YAl7N8 (Cmmm)
functional: PBEsol
cell volume per atom: 9.1 A^3/atom

AuO4I (I-42m)
functional: PBE+D3(BJ)
remark: doubtful
cell volume per atom: 16.0 A^3/atom

4H-Ag (P63/mmc)
functional: r2SCAN+D3(BJ)
cell volume per atom: 16.9 A^3/atom
expt.: volume = 18.04 Å³/atom (diffraction)

In (I4_1/amd)
functional: vdW-DF-cx
cell volume per atom: 27.5 A^3/atom
expt.: In (I4/mmm): volume = 25.49 Å³/atom (diffraction)

HfZrCrN3 (P3m1)
functional: PBEsol
remark: not the ground state
cell volume per atom: 10.5 A^3/atom

Li2NiZrO4 (C2/m), -0.8% axial strain in the [010] direction
functional: MACE-MPA-0 (machine-learned potential)
cell volume per atom: 10.2 A^3/atom

Ti3Mo5 (C2/m)
functional: EAM (force field)
cell volume per atom: 16.3 A^3/atom

Pb2HfTiS6 (Pmm2), P = 4 GPa
functional: CHGNet 0.3.0 (machine-learned potential)
cell volume per atom: 22.7 A^3/atom

LiFeP (P4/nmm), +3% axial strain in the [110] direction
functional: PBEsol
cell volume per atom: 13.3 A^3/atom

SnFCl (P4/nmm)
functional: PW91
cell volume per atom: 20.0 A^3/atom
expt.: SnFCl (Pnma): volume = 22.59 Å³/atom (diffraction)

Ti6CN5 (P2/m), +3% axial strain in the [010] direction
functional: r2SCAN
cell volume per atom: 9.8 A^3/atom

LiCoF4 (P2_1/c), NM calculation
functional: PBE
cell volume per atom: 10.2 A^3/atom
expt.: LiCoF4 (P21/c): volume = 10.65 Å³/atom (diffraction)

Mn2PCl (P3m1), spins ferromagnetic
functional: PBEsol
cell volume per atom: 16.1 A^3/atom

trigonal Li2ZrF6, +1% isotropic strain within the (0001) plane
functional: PBEsol
cell volume per atom: 11.2 A^3/atom
expt.: unstrained Li2ZrF6 (P-31m): volume = 11.09 Å³/atom (diffraction)

HfAl (P4/mmm)
functional: PBE
cell volume per atom: 18.9 A^3/atom

benitoite (BaTiSi3O9)
functional: PBEsol
cell volume per atom: 13.5 A^3/atom
expt.: volume = 13.31 Å³/atom (diffraction)